Simulation summary

RuNiCu$_{3}$ (space group I4mm) was studied in PET-OMat-S (machine-learned potential), where its mean atomic volume equals 12.1 Å^3/atom.
Within DFT-PBEsol, Zr$_{2}$InC MAX phase (space group P6$_{3}$/mmc) (-3% uniaxial strain along [0001]) is found to have a mean atomic volume of 17.6 Å^3/atom.
Ti2SiGe (space group Pmmm) (+0.75% biaxial strain in the (001) plane) was studied in DFT-PBE, where its mean atomic volume equals 15.7 Å^3/atom.
Within DFT (LDA), AlP (space group P63/mmc) is found to have a mean atomic volume of 23.9 Å^3/atom.
Within DFT-r2SCAN, SrCaRu$_{2}$O$_{6}$ (space group Imm2) (-1.5% uniaxial strain along [100]) is found to have a mean atomic volume of 11.8 Å^3/atom.
Within PET-MAD-S 1.6 (machine-learned potential), In3AlP2N2 (space group Cm) is found to have a mean atomic volume of 18.9 Å^3/atom.
As measured, unstrained KNi2Se2 (I4/mmm) has a volume of 20.49 Å³/atom (diffraction). Within AM05, KNi$_{2}$Se$_{2}$ (space group I4/mmm) (-2% biaxial strain in the (001) plane) is found to have a mean atomic volume of 19.3 Å^3/atom.
Within Tersoff (force field), CSi$_{3}$ (space group P3m1) is found to have a mean atomic volume of 14.6 Å^3/atom.
When unstrained BiOBr (P4/nmm) is measured, the volume is 20.64 Å³/atom (diffraction). tetragonal BiOBr (-0.75% uniaxial strain along [100]) was studied in optB88-vdW, where its mean atomic volume equals 21.9 Å^3/atom.
Within DFT (LDA), ZnGeS2 (space group P4mm) is found to have a mean atomic volume of 19.4 Å^3/atom.
Nb4MnC2S4 (space group No. 10) (+1% uniaxial strain parallel to [100]) was studied in MACE-MPA-0 (machine-learned potential), where its mean atomic volume equals 15.2 Å^3/atom.
Cs$_{2}$CuInBr$_{6}$ (space group I4/mmm) was studied in DFT-PBE, where its mean atomic volume equals 35.0 Å^3/atom.
CaZn5 (space group P6/mmm) was studied in CHGNet 0.3.0 (machine-learned potential), where its mean atomic volume equals 17.9 Å^3/atom.
Na3Zr3In2C2 (space group P-4m2) was studied in DFT-PBEsol, where its mean atomic volume equals 19.5 Å^3/atom.
As measured, WS2 (R3m) has a volume of 17.74 Å³/atom (diffraction). Within rev-vdW-DF2, rhombohedral WS$_{2}$ is found to have a mean atomic volume of 17.9 Å^3/atom.
In experiments on Pd (Fm-3m), the volume is 14.75 Å³/atom (diffraction). face-centered cubic Pd was studied in DFT-PBE, where its mean atomic volume equals 15.3 Å^3/atom.